{"formula": "barium strontium lutetium oxide (BaSr2Lu2O6)", "sg": "I4/mmm", "xc": "PBEsol", "conduction-band effective mass [m₀]": 1.13}
{"formula": "Cu3Au-type ScIr3", "case": "at 2 GPa", "xc": "PBEsol", "elastic modulus C44 [GPa]": 190.1, "ν_VRH": 0.299, "longitudinal sound velocity vl (polycrystalline) [km s⁻¹]": 5.116, "transverse sound velocity vt of the polycrystalline aggregate [km s⁻¹]": 2.738, "elastic Debye temperature θD [K]": 371.5}
{"formula": "Al2CS", "sg": "I-42d", "xc": "LDA", "conduction-band effective mass [m₀]": 0.32}
{"formula": "ordered Rb2MgSn0.5Si0.5", "sg": "Amm2", "xc": "GW (G₀W₀@r2SCAN)", "theoretical smallest valence-to-conduction band gap at the same k-point [eV]": 0.845}
{"formula": "B4BiAsSb2", "sg": "Amm2", "case": "+0.8% biaxial strain in the (001) plane", "xc": "PET-OMat-S (machine-learned potential)", "average volume per atom [Å³ per atom]": 18.1}
{"formula": "Y-Zn-Al compound YZnAl4", "sg": "F-43m", "xc": "mBEEF", "E_form [eV atom⁻¹]": -0.15}
{"formula": "Cd4ZnS3Te2", "sg": "Cm", "xc": "r2SCAN", "remark": "doubtful", "harmonic mean of the directional hole effective masses [m₀]": 0.295}
{"formula": "D024 TiPt3", "case": "+3.38% shear strain between [0001] and [11-20]", "xc": "r2SCAN", "electronic density of states near the Fermi level (within about 0.4 eV) [states/eV per atom]": 0.499, "strain energy [meV per atom]": 5.091, "shear stress [GPa]": 3.146}
{"formula": "ZrTeSe4", "sg": "C2/m", "case": "+3% biaxial strain in the (100) plane, other dimensions held", "xc": "r2SCAN+D3(BJ)", "harmonic mean of the directional hole effective masses [m₀]": 0.183, "strain energy [meV per atom]": 17.92, "mean biaxial stress (tension positive) [GPa]": 3.415}
{"formula": "Sr3TiPbO7", "sg": "I4mm", "xc": "PBEsol", "average volume per atom [Å³ per atom]": 14.2}
{"formula": "manganese gallium germanide (MnGaGe)", "sg": "P4/nmm", "xc": "WC", "magnetization M [μB/atom]": 0.57, "observed": "saturation moment per atom = 0.5533 μB (4.2 K, saturation magnetization)"}
{"formula": "anti-K2NiF4-type Ca4Bi2O", "xc": "HLE16", "harmonic mean of the directional hole effective masses [m₀]": 0.252}
{"formula": "Cd3SbBr3", "sg": "Pm-3m", "case": "-3.6% biaxial strain in the (111) plane", "xc": "PBEsol", "average volume per atom [Å³ per atom]": 26.7}
{"formula": "Mo2Re2S7Se", "sg": "P3m1", "case": "at 0.5 GPa", "xc": "rVV10", "average volume per atom [Å³ per atom]": 18.6}
{"formula": "ZrTiSi3", "sg": "Cmmm", "xc": "PET-OMat-S (machine-learned potential)", "average volume per atom [Å³ per atom]": 17.3}
{"formula": "Cr-Pt compound CrPt5", "sg": "P4/mmm", "xc": "WC", "magnetization M [μB/atom]": 0.09}